DFT results

* Li2CaSiO4 [I-42m, #121]: r2SCAN+rVV10 computed band gap 6.21 eV
* BaTe2I [Cmcm]: a learned potential, on a structure that the potential relaxed and DFT didn't volume by a learned potential, on a structure that it relaxed and DFT didn't 35.70 Å³ per atom, formation energy by a learned potential, on a structure that it relaxed and DFT didn't -1.279 eV per atom, energy above rivals by a learned potential, on a structure that it relaxed and DFT didn't 51 meV per atom
* YAu2 [I4/mmm]: r²SCAN energy of formation -0.93 eV per atom [experiment: formation enthalpy = -253.8 kJ/mol (high-temperature direct synthesis calorimetry)]
* BeSnB2O5 [P21/c, #14]: r²SCAN computed least direct gap 3.86 eV
* LiRhS2 [P-3m1, #164]: r²SCAN net moment 0.00 μB per atom
* AlI2Br [C2/m]: r2SCAN+rVV10 density 3.80 g/cm³, energy above competing phases 17 meV/atom, cohesive energy 2.92 eV/atom
* SrAgSi [P63/mmc, #194]: r²SCAN volume 25.2 Å³ per atom
* KNaTiO3 [I4mm, #107]: r²SCAN hydrostatic piezoelectric coefficient 2.4 pC/N, least principal strain coefficient in a field along the polar axis -0.8 pC/N, largest piezoelectric shear coefficient 39.3 pC/N, largest coupling of a shear thickness vibration 6.9 %
* Sr3CaTl2N2 [Amm2, #38]: rev-vdW-DF2 density 6.15 g/cm³, energy above competing phases 21 meV/atom, states at Fermi level 0.40 per eV per atom
* K3TlF4 [Pm-3m, #221]: LDA volume 18.0 Å³ per atom
* LuBiS3 [R3c, #161]: at 0 K, r2SCAN+D4 largest clamped Pockels coefficient r 9.33 pm/V, largest clamped n³r 223.7 pm/V, clamped n³r over the permittivity along the field in the best direction 5.66 pm/V
* KLi3TiSe4 [R3m, #160], temperature: 300: Boltzmann equation in PET-MAD (on a structure that the potential relaxed and DFT didn't) mean lattice thermal conductivity at 300 K by the Boltzmann equation in a learned potential 1.30 W/(m K), lattice thermal conductivity in its best direction at 300 K by the Boltzmann equation in a learned potential 1.40 W/(m K), lattice thermal conductivity in its worst direction at 300 K by the Boltzmann equation in a learned potential 1.20 W/(m K), ratio of the best direction's lattice thermal conductivity to the worst's at 300 K by the Boltzmann equation in a learned potential 1.18, mean lattice thermal conductivity with one isotope of each element at 300 K by the Boltzmann equation in a learned potential 1.30 W/(m K), mean width of the phonons, as a share of their frequency, at 300 K by the Boltzmann equation in a learned potential 4.0 %
* BiScO4 [C2/c, #15]: r²SCAN net moment 0.00 μB per atom
* Li2GeO3 [C2/c, #15]: r²SCAN density 4.45 g/cm³, cohesive energy 4.73 eV/atom [experiment: Li2GeO3 (Cmc21): density = 3.5 g/cm³ (single crystal, 293 K, ultrasonic velocity)]
* Cd3(SeO3)2(SeO4) [P21, #4]: r²SCAN density 5.30 g/cm³, energy above competing phases -3 meV/atom, cohesive energy 3.53 eV/atom
* WZ InAs: HSE06 volume 28.5 Å³ per atom [experiment: InAs (F-43m): volume = 27.79 Å³/atom (diffraction)]
* Li3Pd4Pb [P4/mmm, #123]: r²SCAN energy of formation -0.43 eV per atom
* chalcopyrite MgSnP2: r²SCAN net moment 0.00 μB per atom
* TlAlO2 [R32]: HSE06 energy of formation -2.16 eV per atom
* CsRbPb2Br6 [I-42m], gap: HSE06, wavelength: 589, thickness: 500: PBE with spin-orbit coupling, by independent particles and with the shift to HSE06's gap, at long wavelengths long-wave refractive index by independent particles with spin-orbit coupling 2.19, long-wave birefringence by independent particles with spin-orbit coupling 0.108
* Th2N2Se [P63/mmc]: HSE06 net moment 0.00 μB per atom
* BaNi2P2 [I4/mmm, #139], wavelength: 633, thickness: 10: PBEsol least plasma energy over polarisations 3.79 eV, ratio of the second-greatest to the greatest of the three principal plasma energies 1, reflectance at 633 nm 37 %, plasmonic quality −ε1/ε2 at 633 nm 0.00, lightness L* 64, redness a* 1
* NO3Br [P21, #4]: HSE06 computed least direct gap 3.96 eV
* NbSbO4 [C2/c, #15]: HSE06 computed least direct gap 2.64 eV, density 5.65 g/cm³, energy above competing phases 16 meV/atom [experiment: NbSbO4 (Pna21): band gap = 3.1 eV (powder); NbSbO4 (stibiocolumbite, Pna21): density = 5.68 g/cm³]